Calculated properties

DD-r2SCANH gives W₂GaAlY₂O₁₂ (P3̄, no. 147) a calculated smallest direct gap of 5.769 eV.

HSE06 hybrid DFT predicts that Cu₃Te₂ (P4mm, no. 99) has a formation energy of -0.14 eV/atom.

HSE06 hybrid DFT gives TlScS₂ (R3̄m, no. 166) a calculated smallest direct gap of 2.611 eV and a hole mass (harmonic mean over directions) of 0.313 m_e.

DFT-LDA predicts that Sr2IrNi2 (Immm) (remark: doubtful: it includes the strain energy of another functional's geometry) has a formation energy of -0.09 eV/atom.

r2SCAN meta-GGA gives InGa5P4As2 (P1) a density of 4.656 g/cm³, a mean distance to the nearest neighbour of 2.389 Å, a lattice constant a of 6.850 Å, a lattice constant b of 6.854 Å, a lattice constant c of 6.855 Å and a mean distance from the P site to its 4 nearest neighbours of 2.403 Å.

DFT (PBEsol) predicts that RhIrCaO₆ (P312, no. 149) has a lowest optical phonon at the zone centre (negative if imaginary) of 156.7 cm⁻¹.

DFT (PBEsol) predicts that ordered ScTe₀.₅Se₁.₅ (P4̄m2, no. 115) has a formation energy of -1.21 eV/atom.

r2SCAN meta-GGA predicts that ordered MgSe₀.₅Te₀.₅ (P3m1, no. 156) (4.5 GPa) has a volume of 27.3 Å³/atom.

HSE06 hybrid DFT predicts that TiCu₂Ag₂Te₄ (I4̄2m, no. 121) (biaxially strained by +0.75% in the (001) plane) has a lattice constant a of 6.162 Å, a lattice constant c of 12.95 Å, a density of 6.087 g/cm³, a mean distance to the nearest neighbour of 2.649 Å, a shortest distance from Ti to its first shell of neighbours of 2.635 Å and a longest distance from Ti to its first shell of neighbours of 2.635 Å.

DFT-LDA predicts that Sn₄Fe₂RuIrSr₂ (C222, no. 21) (remark: doubtful: it includes the strain energy of another functional's geometry) has a formation energy of -0.19 eV/atom.

WC predicts that Al₅CuY (P4/mmm, no. 123) has a density of states within about 0.2 eV of the Fermi level of 0.325 states/eV per atom.

MACE-MPA-0+D3(BJ) (machine-learned potential) gives monoclinic diarsenic triselenide (under uniaxial strain of -2% in the [001] direction) (remark: doubtful: it relaxed to a cell whose proportions differ from the given one's by over 8%; without LO-TO splitting) a highest zone-center phonon of 254 cm-1.

B3PW91 predicts that Sn₅SSe₂Te₂ (R3m, no. 160) (remark: doubtful: the cells may differ in a second way, such as a distortion that only some of them made, so their differences needn't come from the stated change) has a calculated band gap of 0.64 eV.

DFT (PBEsol) gives SrCuCl4 (I4/mcm) (remark: not the ground state) a volume of 24.1 Å³/atom.

r2SCAN+D3(BJ) gives Lu₄Sr₂BaO₉ (R3, no. 146) an electron effective mass of 0.43 m_e.

SevenNet-l3i5 (machine-learned potential) gives ScPd5P (P4/mmm) (remark: without LO-TO splitting) a highest zone-center phonon of 329 cm-1.

HLE16 gives ordered Sn₀.₂Si₀.₈ (C2/m, no. 12) a calculated smallest direct gap of 1.060 eV.

r2SCAN meta-GGA predicts that Cu2MnSiSe4 (I-42m) (+1.6% biaxial strain in the (001) plane) has a magnetic moment of 0.62 μB/atom.

DFT (PBEsol) gives strontium dioxide (C2/c, no. 15) (biaxially strained by -2.25% in the (001) plane) a volume of 14.5 Å³/atom. When unstrained SrO2 (I4/mmm) is measured, the volume is 13.76 Å³/atom (diffraction).

DFT (PBEsol) gives Ca2LaAl9 (R-3m) a lowest optical phonon at the zone centre (negative if imaginary) of 99.77 cm⁻¹, a resistivity from phonons at 300 K (in the basal plane) of 30.04 μΩ cm, a resistivity from phonons at 300 K (along c) of 36.60 μΩ cm, an electron-phonon coupling constant λ of 0.475 and an electrons' mean free path at 300 K of 6.133 nm.

HSE06 hybrid DFT gives AgScLa₂ (P4mm, no. 99) (remark: without LO-TO splitting) a highest zone-center phonon of 158 cm-1.

HSE06 hybrid DFT predicts that MoBaAsO₆ (P312, no. 149) has a volume of 14.4 Å³/atom.

HSE06 hybrid DFT gives Sc₄As₃S (Cmmm, no. 65) a formation energy of -1.74 eV/atom.

BEEF-vdW gives SrAu2O2 (I41/amd) a lowest optical phonon at the zone centre (negative if imaginary) of -107.1 cm⁻¹.